[MS2] cubic perovskite cesium cadmium chloride: E_form = -1.57 eV per atom [measured: CsCdCl3 (6-layer polytype, P63/mmc): formation enthalpy = -873 kJ/mol (powder, 298.1 K, solution calorimetry)]
[PBE] DyCr2BAs [#63]: lattice parameter a = 3.840 Å, b-axis lattice constant = 10.59 Å, unit-cell parameter c = 7.327 Å
[PBEsol] GdScFe4 [F-43m], at 6 GPa (remark: not the ground state): V/N = 13.7 Å³ per atom
[PBEsol] CaPd5 [#191]: V/N = 17.5 Å³ per atom [measured: volume = 16.15 Å³/atom (diffraction)]
[PBEsol] Al4NPAs2 [#8]: transverse elastic wave velocity in the polycrystal = 3.484 km s⁻¹, Debye characteristic temperature from elastic data = 437.6 K
[PET-OMat-S (machine-learned potential)] HfSi2O6 [C222], -1.6% biaxial strain in the (100) plane: strain-induced change in total energy = 3.873 meV atom⁻¹, average of the two in-plane principal stresses (tension taken as positive) = -2.241 GPa
[PBE+D3(BJ)] W2Se3Te [P3m1], P3m1 order with 6% unlike pairs: V/N = 20.9 Å³ per atom
[PET-OMat-S (machine-learned potential)] B2 nickel monoaluminide, ε_biax = -0.8% in the (111) plane: min. optical phonon freq. at Γ (imag. as negative) = 289.7 cm⁻¹
[PBE] cubic perovskite calcium stannate [#221]: min. optical phonon freq. at Γ (imag. as negative) = -138.9 cm⁻¹
[PBEsol] Cs4LiFeBr8 [#123]: E_form = -1.42 eV per atom
[PBEsol] LaFePtSi2 [I-4m2]: theoretical E_g = 0.00 eV
[PET-OMAD-S (machine-learned potential)] In3GaP4 [Pmmm]: V/N = 20.0 Å³ per atom
[r2SCAN] YInGa4N6 [#8] (remark: doubtful: it includes the strain energy of another functional's geometry): E_form = -0.69 eV per atom
[rev-vdW-DF2] GeSb2Se2Te2 [#160], ε_[11-20] = -1%, uniaxial: strain-induced change in total energy = 0.519 meV atom⁻¹, σ_uniaxial (tensile > 0) = -0.568 GPa
[B3PW91] LiZnAs (lithium zinc arsenide) [#216], lattice parameters set to LiZnP values: theoretical minimum vertical band gap = 2.219 eV [measured: unstrained LiZnAs (F-43m): band gap = 1.5 eV (direct)]
[rev-vdW-DF2] ordered Hf0.5Zr0.5TaSi2 [#25], ε_biax = +2% in the (001) plane: V/N = 17.3 Å³ per atom